First-principles data

[MACE-MPA-0 (machine-learned potential)] MnCo2Fe3 (space group P-3m1, #164): lowest zone-center optical phonon frequency (negative if imaginary) = 142.1 1/cm
[r2SCAN meta-GGA] NiCoIn2Sb2 (space group R3m, #160): a-axis lattice constant = 4.368 angstrom, c lattice constant = 21.42 angstrom, mass density = 8.318 g/cm3, average nearest-neighbor distance ⟨dNN⟩ = 2.659 angstrom
[r2SCAN meta-GGA] PbSrGe2O6 (space group Fm-3m, #225), under uniaxial strain of -1.5% in the [111] direction: V/N = 11.1 A^3/atom
[r2SCAN meta-GGA] PbB2O4 (space group Cccm, #66): mass density = 6.228 g/cm3, average nearest-neighbor distance ⟨dNN⟩ = 1.643 angstrom, a-axis lattice constant = 4.047 angstrom, lattice constant b = 8.759 angstrom, c lattice constant = 8.811 angstrom, mean distance d_avg of the 8 nearest atoms from the Pb site = 2.656 angstrom; vs experimental value: PbB2O4 (phase not stated): density = 5.598 g/cm³ (293 K, anhydrous)
[PET-OMat-S (machine-learned potential)] Cu4Si (space group I4/m, #87): elastic modulus C44 = 64.47 GPa, ν_VRH = 0.366, longitudinal wave velocity of the polycrystalline aggregate = 4.960 km/s, transverse elastic wave velocity in the polycrystal = 2.278 km/s, elastic Debye temperature θD = 334.8 K
[r2SCAN meta-GGA] fcc Cu: V/N = 11.5 A^3/atom; vs experimental value: volume = 11.81 Å³/atom (diffraction)
[r2SCAN meta-GGA] ordered Zr0.5Ti2.5S4 (space group Cmmm, #65), under uniaxial strain of +3% in the [001] direction (remark: doubtful): strain-induced change in total energy = 6.741 meV atom⁻¹
[r2SCAN meta-GGA] CoNiCu3Al5 (space group P4mm): V/N = 12.3 A^3/atom
[HLE17] thortveitite (Sc2Si2O7) (space group C2/m, #12) (remark: doubtful): harmonic mean of the directional hole effective masses = 3.987 m₀
[DFT-LDA] AlIn3N3As (space group Pm, #6), (100)-plane biaxial strain: -1.2%: strain-induced change in total energy = 3.589 meV atom⁻¹, mean in-plane normal stress in the tension-positive convention = -2.911 GPa
[HSE12s] Ni5Co3 (space group P4/mmm, #123), constrained to the Co3Cu5 lattice: calculated E_gap = 0.00 eV
[non-SCC DFTB+LJ (tight binding)] monoclinic benzene (C6H6) (space group P21/c): calculated E_gap = 5.49 eV
[HISS+SOC] PbGa4Ca5 (space group P4/mmm, #123): V/N = 25.9 A^3/atom
[DFT (PBEsol)] AuCu3-type Sn3U (remark: not the ground state): electronic density of states near the Fermi level (within about 0.2 eV) = 1.915 states/eV per atom, mean carrier speed at the Fermi energy = 1.885 10⁵ m/s, Hill-averaged shear modulus GH = 40.87 GPa, Young's modulus (Voigt–Reuss–Hill average) = 105.2 GPa, elastic modulus C11 = 115.3 GPa, elastic modulus C12 = 65.88 GPa
[r2SCAN meta-GGA] CoCrGe (space group P-62m, #189) (remark: doubtful: it relaxed to a cell whose proportions differ from the given one's by over 8%): bulk modulus K = 154 GPa
[DFT (PBEsol)] RuZrSi (space group Ima2, #46): E_form = -0.99 eV atom⁻¹